First-principles data

[PBE] MgZn4S5, film, in (11-20) orientation,, ~8 Å thick, indexed on the ordered crystal's axes, outermost S replaced by O: ionization potential = 5.50 eV
[SevenNet-l3i5 (machine-learned potential)] MgCd4ZnSe6 (space group Cm), neutral Cd-site vacancy (VCd) (site 4 of 4), 36-site supercell, all Δμ = 0 relative to the elemental phases: formation energy = 2.66 eV
[PBEsol] B1 CaTe, (001) facet, d_slab = 18.9 Å: ionization potential = 4.63 eV
[r2SCAN+D3(BJ)] δ-GaSe: conduction-band effective mass = 0.14 m_e; vs measured: GaSe (phase not stated): electron mass 0.3 m_e (along c, direct-gap conduction band minimum)
[MACE-MPA-0 (machine-learned potential)] ZnCdIn4O8 (space group F-43m): B0 = 130 GPa
[r2SCAN] Cs4Cd3PbBr12 (space group Im-3m): formation energy from the elements = -1.59 eV atom⁻¹
[PBEsol] GeSiCSn (space group P3m1), (11-20) facet, d_slab = 7.4 Å: average nearest-neighbour interatomic distance = 2.050 Å, film thickness t from the outermost nuclear positions = 6.898 Å, shortest interatomic distance = 1.780 Å
[HSE06@PBE] tetragonal BiOI (space group P4/nmm), atomically thin sheet, 3-layer: calculated band gap Eg = 2.30 eV; vs measured: bulk BiOI (PbFCl type, P4/nmm): band gap 1.8 eV (approximate)
[RPBE] Ni2GeSi (space group P2_1): electronic density of states near the Fermi level (within about 0.2 eV) = 0.352 states/eV per atom
[GFN1-xTB (tight binding)] NbWS2Se2 (space group Pmm2), Se-site Cl (ClSe) (next to 1 Nb and 2 W), 25% Cl-doped: electronic density of states near the Fermi level (within about 0.4 eV) = 0.356 states/eV per atom
[MS2] In3Al2GaP3As3 (space group Cm), (010) facet, d_slab = 18.4 Å: calculated direct band gap = 1.663 eV
[r2SCAN] YLuTa2O8 (space group C2), neutral Lu interstitial, 24-atom cell: largest displacement of a host atom = 0.357 Å
[rev-vdW-DF2] alpha-TiCl3 (space group R-3), atomically thin sheet, 1 ML: electron work function = 5.36 eV
[MACE-MPA-0 (machine-learned potential)] BaHCl (space group P4/nmm): mean atomic volume = 23.7 Å³ per atom; vs measured: volume 23.29 Å³/atom (diffraction)
[PBEsol] TaN (space group P-3m1), at a (0001) biaxial strain of -1.5%: a-axis lattice constant = 2.849 Å, unit cell dimension c = 5.898 Å
[LDA] PbSiGe2 (space group Pmn2_1), (100) facet, d_slab = 6.3 Å (remark: doubtful): electronic density of states near the Fermi level (within about 0.2 eV) = 0.254 states/eV per atom
[PBEsol] TiTaAl2 (space group Cmmm), Ta-site Zr (ZrTa), substitution level 1/9: substitution energy = -0.25 eV
[PBEsol] PdAu2 (space group I4/mmm), (001) facet, d_slab = 12.1 Å: E_surf = 1.31 J m-2
[GW (G0W0 from PBE)] Li7Au2N3 (space group R-3m): calculated band gap Eg = 0.47 eV
[MACE-MPA-0 (machine-learned potential)] FeSi-type RuGe, neutral Ge-site vacancy (VGe), Ge-rich limit, 32-atom supercell: formation energy = 2.47 eV
[PBE] NbSiC2 (space group P3m1), Nb-site Y (YNb) (site 2 of 3), substitution level 1/9: electronic density of states near the Fermi level (within about 0.4 eV) = 0.301 states/eV per atom
[PBEsol] MgZn4S4Se (space group Cm), neutral Zn-site vacancy (VZn) (site 4 of 4), 30-site supercell, all Δμ = 0 relative to the elemental phases: formation energy = 4.07 eV
[PBEsol] CdZnSSe (space group R3m): a-axis lattice constant = 4.045 Å, unit cell dimension c = 19.86 Å
[LDA] LiFeAs (space group P4/nmm), (100) facet, d_slab = 5.6 Å (remark: doubtful): electron work function = 4.37 eV
[PBE+D3(BJ)] Ag3AuIn4N4I4 (space group C2): formation energy from the elements = 0.08 eV atom⁻¹
[r2SCAN] In3Ga2AlP6 (space group C2), (100) facet, d_slab = 6.0 Å: E_surf = 0.82 J m-2
[MACE-MPA-0 (machine-learned potential)] PbSnO2 (space group Pmma) (remark: doubtful: it includes the strain energy of another functional's geometry): formation energy from the elements = -1.34 eV atom⁻¹
[r2SCAN+rVV10] MgO (space group Fm-3m), (110) surface, 11.9 Å film: ionization potential = 4.86 eV; vs measured: MgO (Fm-3m): ionisation energy 9.1 eV (UPS)
[rev-vdW-DF2] SnPtSe4 (space group P2/m), Sn-site In (InSn), substitution level 1/4: electronic density of states near the Fermi level (within about 0.4 eV) = 0.250 states/eV per atom
[PBE0] alpha-PbO2-type TiO2: calculated largest Eg near the Fermi energy = 4.887 eV, calculated HOMO-LUMO energy gap ΔEHL = 4.887 eV; vs measured: TiO2 (Pbcn): band gap 3.18 eV (powder, nanostructure, valence-loss EELS and UV-VIS diffuse reflectance)
[PBEsol] Zn3S2Se (space group Imm2), (100) facet, d_slab = 7.6 Å: electron affinity χ = 3.19 eV
[r2SCAN+rVV10] Sb2Se2Te (space group R3m): calculated direct band gap = 0.522 eV